| crystal | space group | system | theory | remark | result | experiment |
|---|---|---|---|---|---|---|
| W12Sc7MnO48 | P1 | - | PBE0 | - | calculated band gap 4.09 eV | - |
| Sc2Mg2CaO6 | Cmcm | - | DFT-HSE06 | - | calculated band gap 5.38 eV | - |
| Ca2Rh3Sb | R-3m | face: (0 1 2) | DFT-r2SCAN | - | surface energy of the lowest termination of (012) 0.96 J/m²; work function of the lowest termination of (012) 3.35 eV | - |
| Mg16NS15 | Fmm2 | (111) surface | DFT-r2SCAN | - | surface energy 0.62 J/m² | - |
| RhYGe | Pnma | (2 0 1)-oriented surface | DFT-r2SCAN | - | surface energy 1.47 J/m² | - |
| MgGeP2 | I-42d | (110) surface | the study of adsorption in HSE06 (starting from r2SCAN+rVV10's structures) | - | adsorption energy of H by HSE06 -0.22 eV | - |
| ThCu2K2S4 | C2/m | - | DFT-HSE06 | - | calculated band gap 1.95 eV | optical gap 2.17 eV (at an unstated temperature, by optical spectroscopy) |
| MgMnTi2O6 | R3 | (01-12) surface | DFT-r2SCAN | - | surface energy 1.26 J/m² | - |
| BiPb7 | Fm-3m | - | r2SCAN+rVV10 | - | bulk modulus 48 GPa | - |
| BiPd | P63/mmc | - | DFT-r2SCAN | - | formation energy -0.30 eV per atom | - |
| Ga3Fe14Y2C2 | C2/m | - | DFT-r2SCAN | - | largest atomic moment 2.85 μB; magnetisation 1.44 T; size of the spin polarisation at Fermi level 3 %; lead of parallel spins over the best other order 47 meV per magnetic atom | - |
| In3AgCs2F12 | R-3m | - | r2SCAN+rVV10 | - | volume 18.1 Å³ per atom | - |
| In2PbK2O6 | Cmcm | (0 0 1)-oriented surface | DFT-r2SCAN | - | surface energy 0.46 J/m² | - |
| Pt3Fe5 | Cmmm | - | DFT-PBEsol | - | bulk modulus 212 GPa | - |
| SnGdSbO6 | P312 | - | DFT-r2SCAN | the magnetic order is undecided | largest atomic moment 6.88 μB; magnetisation 0.68 T; lead of parallel spins over the best other order 0.0 meV per magnetic atom | - |
| Sc3Zr4N8 | C2/m | - | r2SCANh | - | calculated band gap 0.00 eV | - |
| Zn2SrO3 | Immm | F interstitial | r2SCAN, against HSE06's band edges | - | defect's donor level, below the conduction-band bottom 2.01 eV; defect's acceptor level, above the valence-band top 0.97 eV; defect's deepest level, from the nearer band edge 0.97 eV | - |
| In2Co2GeO8 | C2/m | - | DFT-r2SCAN | - | volume 10.6 Å³ per atom | - |
| CuPt17La27 | P1 | dilute-limit Cu incorporation | DFT-r2SCAN | - | heat of solution of the dopant 0.03 eV; heat of solution of the dopant at saturation 0.23 eV; change of volume by one atom of the dopant -0.5 Å³; binding energy of the dopant with a vacancy -0.06 eV | - |
| In2ZnPbO6 | R3 | - | DFT-r2SCAN | - | net magnetic moment 0.00 μB per atom | - |
| CdAg2GeTe3Se | Cm | neutral Te monovacancy | r2SCAN+rVV10 | - | change of the net moment by a vacancy 0.00 μB | - |
| AlTm2C | P63/mmc | - | DFT-HSE06 | 4f levels left out | calculated band gap 0.00 eV | - |
| ZnBeGe2N4 | I-4 | - | DFT-r2SCAN | - | density 5.56 g/cm³; energy above competing phases 37 meV/atom; cohesive energy 4.51 eV/atom | - |
| Pt3Ta | Pmmn | (0 1 1)-oriented surface | DFT-r2SCAN | - | surface energy 2.40 J/m² | - |